| formula | symmetry | system | method | remark | result | observed |
|---|---|---|---|---|---|---|
| Cd2ZnTe3 | Imm2 | +1.5% uniaxial strain along [001] | PBEsol | - | energy relative to the unstrained structure 0.671 meV per atom; σ (uniaxial, tension positive) 0.459 GPa | - |
| BaIn<sub>4</sub> | I4/mmm | - | PBEsol | - | crystal density 6.769 g/cc; mean distance to the closest neighbouring atom 3.047 angstrom; unit-cell parameter a 4.954 angstrom; unit-cell edge length c 11.93 angstrom; average first-shell bond length around the In site 2.925 angstrom | - |
| AuCu3-type ThSn<sub>3</sub> | - | - | PBEsol | - | bulk elastic modulus 79 GPa | - |
| Sc2InAlO6 | P-6m2 | on the lattice of Sc2GaAlO6 | r2SCAN | - | electron effective mass m* 0.67 m_0 | - |
| ordered SrTi<sub>0.5</sub>Zr<sub>0.5</sub>O<sub>3</sub> | P4/mmm | - | PBE | - | calculated min. direct gap 2.155 eV | - |
| Mo3ReS8 | P-6m2, hexagonal | (0001) biaxial strain, ε_∥ = +3%, ε_⊥ = 0 | PBE+D3(BJ) | - | mean distance to the closest neighbouring atom 2.413 angstrom; minimum distance from Mo to its nearest neighbors 2.421 angstrom; longest Mo bond length in the first coordination shell 2.422 angstrom | - |
| MgW | Cmmm | - | PBEsol | - | average volume per atom 16.6 Å3/atom | MgW (P2/c): volume 32.58 Å³/atom (diffraction) |
| Si<sub>3</sub>GeSn<sub>2</sub> | Imm2 | ε_[010] = -1.5%, uniaxial | PBEsol | - | average volume per atom 24.6 Å3/atom | - |
| YSc2InN4 | Pmm2 | - | PBEsol | - | electron effective mass m* 0.25 m_0 | - |
| ordered CdSe<sub>0.5</sub>Te<sub>0.5</sub> | P-4m2 | - | PBEsol | - | unit-cell parameter a 4.458 angstrom; unit-cell edge length c 6.269 angstrom; crystal density 5.750 g/cc; mean distance to the closest neighbouring atom 2.695 angstrom; minimum distance from Cd to its nearest neighbors 2.664 angstrom; longest Cd bond length in the first coordination shell 2.789 angstrom | - |
| ZnGeN<sub>2</sub> | P3m1 | with the lattice vectors of ZnSiN<sub>2</sub> | CHGNet 0.3.0 (machine-learned potential) | - | G<sub>Hill</sub> 28.17 GPa; isotropic Young's modulus in the Voigt–Reuss–Hill (VRH) scheme 81.23 GPa; C<sub>11</sub> 274.1 GPa; C<sub>12</sub> 215.1 GPa; C<sub>13</sub> 189.5 GPa; C<sub>33</sub> 354.4 GPa | - |
| ZrSeTe | - | two-dimensional crystal, -1% in-plane biaxial strain | MS2 | - | near-Fermi-level density of states (DOS, window half-width ≈ 0.2 eV) 0.232 states/eV per atom; energy relative to the unstrained structure 2.549 meV per atom; average in-plane stress (tensile positive) -0.601 N/m | - |
| willemite-II Si<sub>3</sub>N<sub>4</sub> | I-43d | +0.5% isotropic strain within the (111) plane | PBE | doubtful | reciprocal of the direction-averaged inverse hole effective mass 1.329 m_0 | - |
| RbCaBr<sub>2</sub>I | Pmma | - | PBE | - | longest Rb bond length in the first coordination shell 4.251 angstrom | - |
| CsNaSe | P4/nmm | - | PBE0@PBE | - | calculated bandgap 3.60 eV | - |
| ordered Cd<sub>0.5</sub>Zn<sub>0.5</sub>Se | Cm | - | revTPSS | - | reciprocal of the direction-averaged inverse hole effective mass 0.260 m_0 | - |
| HfNi<sub>2</sub>Si<sub>2</sub> | I4/mmm | +2.4% isotropic strain within the (001) plane | WC | - | near-Fermi-level density of states (DOS, window half-width ≈ 0.2 eV) 0.487 states/eV per atom | - |
| bcc W | - | -4.5% isotropic strain within the (001) plane | WC | - | near-Fermi-level density of states (DOS, window half-width ≈ 0.2 eV) 0.520 states/eV per atom; average v<sub>F</sub> 8.208 10⁵ m/s | - |
| ordered W<sub>0.25</sub>Mo<sub>0.75</sub>Se<sub>0.5</sub>Te<sub>1.5</sub> | Imm2 | shear strain of +1.5% between the [001] and [100] directions | rVV10 | doubtful | electron effective mass m* 0.80 m_0 | - |
| Si3H | P-3m1 | +1% biaxial strain in the (0001) plane | PBE | - | calculated min. direct gap 1.188 eV | - |
| W<sub>2</sub>CuPt | Pmm2 | - | r2SCAN | - | calculated bandgap 0.00 eV | - |
| MnZn | Pm-3m | +2% biaxial strain in the (110) plane, other dimensions held | r2SCAN | - | near-Fermi-level density of states (DOS, window half-width ≈ 0.2 eV) 0.447 states/eV per atom; average v<sub>F</sub> 6.876 10⁵ m/s; spin polarization ratio near the Fermi energy -39.00 %; highest spin magnetic moment among all atomic sites 3.922 Bohr magnetons | unstrained Mn0.50Zn0.50 (alloy, β1, CsCl type, Pm-3m): ordered moment 3.4 μB (for Mn, canted, total Mn moment, neutron diffraction) |
| layered alpha-LiAlO<sub>2</sub> | - | -0.75% isotropic strain within the (0001) plane | PBEsol | - | reciprocal of the direction-averaged inverse hole effective mass 1.696 m_0; energy relative to the unstrained structure 1.630 meV per atom; average in-plane stress (σ<sub>xx</sub> + σ<sub>yy</sub>)/2 (tensile > 0) -3.834 GPa | - |
| ordered W<sub>0.5</sub>Mo<sub>0.5</sub>O<sub>3</sub> | Pmma | - | PBEsol | - | unit-cell parameter a 5.365 angstrom; b-axis lattice constant 3.794 angstrom; unit-cell edge length c 10.73 angstrom; crystal density 5.713 g/cc; mean distance to the closest neighbouring atom 1.896 angstrom | - |